Task: estimate the PBE result for Mn3Fe3Sn2 [P-6m2] (+1.5% biaxial strain in the (0001) plane).
Answer: density of states within about 0.2 eV of the Fermi level 0.884 states/eV per atom, spin polarisation near the Fermi level 1.43 %, largest spin moment on one atom 2.054 μB, energy relative to the unstrained cell 4.683 meV/atom and mean in-plane stress, positive in tension 3.539 GPa

Task: estimate the PBE result for tetragonal niobium phosphide [I41md].
Answer: shear modulus (Hill average) 104.4 GPa, Young's modulus (Hill average) 264.4 GPa, elastic constant C11 324.5 GPa, elastic constant C12 154.9 GPa, elastic constant C13 126.2 GPa and elastic constant C33 257.4 GPa
Experimentally, NbP (I41md) has a C11 of 350 GPa (tetragonal non-centrosymmetric, single crystal, 77 K, ultrasound pulse-echo) and a C33 of 280 GPa (tetragonal, 1.8 K, ultrasound pulse-echo with density).